Simulation summary

CaRu4B4 (No. 86), gap: HSE06
functional: Meep, on PBEsol
mask-induced best-focus difference between two pitches: 7.2 nm
image contrast of the mask's dense lines: 94.8 %

Mg3Zn5O8 (Pmc21), temperature: 300
functional: Boltzmann equation in PET-MAD, on a structure that the potential relaxed and DFT didn't
direction-averaged lattice thermal conductivity at 300 K from the phonon BTE with a machine-learning interatomic potential: 24.00 W/m·K
highest principal lattice thermal conductivity at 300 K from the Peierls–Boltzmann equation with a machine-learned force field: 29.06 W/m·K
MLIP-BTE phonon thermal conductivity at 300 K, minimised over all directions: 14.08 W/m·K
average lattice thermal conductivity without isotope scattering at 300 K from the Boltzmann transport equation with a machine-learned interatomic potential: 26.18 W/m·K
mean relative phonon linewidth at 300 K (BTE, machine-learning potential): 0.65 %
proportion of heat-carrying phonon scattering due to 4-phonon interactions at 300 K (Peierls-Boltzmann equation, machine-learning force field): 8.9 %

Ge3TeSe2 (No. 62)
functional: r²SCAN+rVV10
modulus of rigidity (G): 17 GPa
Young's modulus: 41 GPa

FeCoP2 (No. 14)
functional: r²SCAN
theoretical density: 6.58 g cm⁻³
formation energy with respect to competing phases: -10 meV atom⁻¹
crystal binding energy relative to isolated atoms: 4.53 eV/atom
density of states at the Fermi level: 0.14 per eV per atom

CsGaP (P42/mcm)
functional: r²SCAN
bulk modulus B_0: 10 GPa

Na3BiSe3 (P213)
functional: DD-r²SCANH with spin-orbit coupling
theoretical band gap E_g: 2.3 eV

Pr2MgNiO6 (P21/c)
functional: GGA-PBEsol
average volume per atom: 11 Å^3/atom

La3Sb2Te3 (No. 139)
functional: r²SCAN+rVV10
theoretical band gap E_g: 0.0 eV

MgNbB4 (No. 71)
functional: r²SCAN
modulus of rigidity (G): 211 GPa
Young's modulus: 482 GPa

Ti3Fe5ZnSn3 (No. 156)
functional: r²SCAN+rVV10
enthalpy of formation: -0.1 eV/atom

Li3Ti4PdPt3In3Sn (R3m)
functional: HSE06 with spin-orbit coupling
offset of the lowest direct bandgap above the fundamental bandgap (HSE06 hybrid functional with spin–orbit interaction): 0.24 eV
decrease in the HSE06 bandgap on including SOC: 0.07 eV

thortveitite (scandium pyrosilicate) (No. 12), temperature: 300
functional: Boltzmann equation in PET-MAD, on a structure that the potential relaxed and DFT didn't
direction-averaged lattice thermal conductivity at 300 K from the phonon BTE with a machine-learning interatomic potential: 9.75 W/m·K
highest principal lattice thermal conductivity at 300 K from the Peierls–Boltzmann equation with a machine-learned force field: 10.67 W/m·K
MLIP-BTE phonon thermal conductivity at 300 K, minimised over all directions: 8.84 W/m·K
ratio of κ_L along the most conductive direction to that along the least conductive at 300 K (Boltzmann transport, ML interatomic potential): 1.21
average lattice thermal conductivity without isotope scattering at 300 K from the Boltzmann transport equation with a machine-learned interatomic potential: 9.76 W/m·K
mean relative phonon linewidth at 300 K (BTE, machine-learning potential): 1.84 %
experimental value: thermal conductivity 9.3 W/(m K) (polycrystal, 295 K, steady-state thermoreflectance)

Ti4Ta2O13 (C2/c)
functional: r²SCANh
average volume per atom: 10 Å^3/atom

LiZnGaAs2 (Fdd2)
functional: r²SCAN
enthalpy of formation: -0.5 eV/atom

CsCl-type ScCo
functional: r²SCAN
theoretical density: 5.58 g cm⁻³
formation energy with respect to competing phases: -78 meV atom⁻¹
crystal binding energy relative to isolated atoms: 4.67 eV/atom
density of states at the Fermi level: 0.29 per eV per atom

Ni2Te (No. 62)
functional: r²SCAN
average volume per atom: 15 Å^3/atom

CaCu2Ga (Pna21), (110) surface
functional: r²SCAN
specific surface energy: 1.0 J/m2

Sc4MgB4ON2 (No. 166)
functional: r²SCAN
average volume per atom: 11 Å^3/atom

LiCo(PO4)F (No. 2)
functional: r²SCAN+U
modulus of rigidity (G): 53 GPa
Young's modulus: 133 GPa

MgCdS2 (No. 115)
functional: r²SCAN
average volume per atom: 24 Å^3/atom

chalcopyrite CdSnAs2 (I-42d), temperature: 300
functional: Boltzmann equation in r²SCAN
remark: without scattering by electrons
r2SCAN direction-averaged lattice thermal conductivity κ_L at 300 K: 8.7 W/m·K
worst-direction phonon thermal conductivity k_ph at 300 K (Boltzmann transport, r2SCAN): 8.72 W/m·K
max-to-min anisotropy ratio of the phonon thermal conductivity at 300 K from r²SCAN BTE calculations: 1.00
experimental value: thermal conductivity 4 W/(m K) (298 K)

CaPd3O6 (No. 65), temperature: 300
functional: Boltzmann equation in PET-MAD, on a structure that the potential relaxed and DFT didn't
fractional contribution of the wave-like channel to κ_ph at T = 300 K from the BTE using a machine-learning potential (MLP): 0.89 %
proportion of heat-carrying phonon scattering due to 4-phonon interactions at 300 K (Peierls-Boltzmann equation, machine-learning force field): 5.0 %
phonon mean free path at 50% cumulative lattice thermal conductivity at 300 K (BTE, machine-learning potential): 109.5 nm
lattice thermal conductivity κ_a at 300 K (Boltzmann transport, ML potential): 30.55 W/m·K
b-axis lattice thermal conductivity at 300 K (machine-learned interatomic potential, phonon BTE): 23.02 W/m·K
c-axis phonon thermal conductivity κ_ph at T = 300 K (Boltzmann transport equation, MLFF): 33.49 W/m·K

magnesium orthotellurate (No. 148), non-spin-polarized
functional: r²SCAN
theoretical density: 4.47 g cm⁻³
crystal binding energy relative to isolated atoms: 4.78 eV/atom
experimental value: Mg3TeO6 (rhombohedral Mg3TeO6 type, R-3): density 4.47 g/cm³ (X-ray density)

V2RuSi (No. 28)
functional: r²SCAN
modulus of rigidity (G): 134 GPa
Young's modulus: 341 GPa